Calculated properties

With r2SCAN+rVV10, we obtain for NaInTe₂ [Ibam, orthorhombic] a formation energy of -0.73 eV/atom.
Calculations on ThIrSb [P-62m, hexagonal] with r2SCAN meta-GGA yield a formation energy of -0.89 eV/atom.
When AlSb (F-43m) is measured, the formation enthalpy is -50.4 kJ/mol (298 K, tabulated standard enthalpy). With r2SCAN+rVV10, we obtain for AlSb [Pnnm] a formation energy of -0.06 eV/atom.
With r2SCANh, we obtain for BaSe₂ [C2/c, monoclinic] a formation energy of -1.67 eV/atom.
Calculations on AgZn2InSe4 [I-4] with r2SCAN meta-GGA yield a formation energy of -0.68 eV/atom.
With r2SCAN meta-GGA, we obtain for LiTiNbO₅ [I4/m, tetragonal] (no spin) a formation energy of -2.90 eV/atom.
Calculations on Ge₁₃Se₃ [Cmcm, orthorhombic] with HSE06 hybrid DFT yield a formation energy of -0.07 eV/atom.
Calculations on XeCl2 [I4/mmm] with r2SCAN meta-GGA yield a formation energy of -0.06 eV/atom.
Calculations on MnScGaS4 [Pnma] with r2SCAN meta-GGA yield a formation energy of -1.40 eV/atom.
When InS (Pnnm) is measured, the formation enthalpy is -133.9 kJ/mol (298 K). Calculations on InS [Fm-3m, cubic] with r2SCAN meta-GGA yield a formation energy of -0.54 eV/atom.
With r2SCAN+U, we obtain for MnPd₂F₆ [C2/m, monoclinic] a formation energy of -1.90 eV/atom.
Calculations on Ba3Sc2O6 [I4/mmm] with r2SCAN meta-GGA yield a formation energy of -3.33 eV/atom.
Experiment gives CaSe (Fm-3m) a formation enthalpy of -368.2 kJ/mol (B1, 298.15 K). Calculations on rock-salt CaSe [Fm-3m] with r2SCAN+rVV10 yield a formation energy of -2.34 eV/atom.
With r2SCAN+rVV10, we obtain for Zn3InPS3 [R3m] a formation energy of -0.76 eV/atom.
With r2SCAN meta-GGA, we obtain for Al3Ge [Cmcm] a formation energy of 0.04 eV/atom.
With r2SCAN meta-GGA, we obtain for Cu₅ZnGe₆O₁₈ [P2/m, monoclinic] a formation energy of -1.42 eV/atom.
With r2SCAN meta-GGA, we obtain for TiSiO₄ [Cmc2₁, orthorhombic] a formation energy of -3.04 eV/atom.
Calculations on BaGe2PN5 [P212121] with r2SCAN+rVV10 yield a formation energy of -0.71 eV/atom.
Calculations on BaNbVO₆ [Pmc2₁, orthorhombic] with r2SCAN+rVV10 yield a formation energy of -2.98 eV/atom.
With r2SCAN meta-GGA, we obtain for BaPt₃Ge₂ [P6/mmm, hexagonal] a formation energy of -0.67 eV/atom.
With r2SCAN meta-GGA, we obtain for K₃BaTa₄O₁₂ [Im-3m, cubic] a formation energy of -3.01 eV/atom.
With HSE06 hybrid DFT, we obtain for TmBiO₃ [C2/c, monoclinic] a formation energy of -2.43 eV/atom.
Calculations on Ba₅Ti₂N₆ [P-1, triclinic] with HSE06 hybrid DFT yield a formation energy of -1.06 eV/atom.
With r2SCAN meta-GGA, we obtain for CaMnSiS4 [Pmn21] a formation energy of -1.25 eV/atom.
Calculations on Hf2CrC3 [P63/mmc] with r2SCAN meta-GGA yield a formation energy of -0.63 eV/atom.
Experiment gives SiS2 (Ibam) a formation enthalpy of -250 kJ/mol, or -0.88 eV/atom (298 K, thermochemical tables). With HSE06 hybrid DFT, we obtain for SiS₂ [Pna2₁, orthorhombic] a formation energy of -0.68 eV/atom.
Calculations on Al₆Si₆B₇N₇Se₆ [P3, trigonal] with r2SCAN+rVV10 yield a formation energy of -0.93 eV/atom.
Calculations on Ag₅Mn₄Ga₅CrTe₁₅ [Cm, monoclinic] with HSE06 hybrid DFT yield a formation energy of -0.47 eV/atom.
With r2SCAN meta-GGA, we obtain for Lu₂HfS₅ [Cmcm, orthorhombic] a formation energy of -2.06 eV/atom.
Calculations on Ba₄CdSb₃O₁₂ [Im-3m, cubic] with DFT (PBEsol) yield a formation energy of -2.12 eV/atom.
With r2SCAN meta-GGA, we obtain for Zn3Al [Pm-3m] a formation energy of 0.04 eV/atom.
With r2SCAN meta-GGA, we obtain for K₃ReN₃ [P6₃/m, hexagonal] a formation energy of -0.20 eV/atom.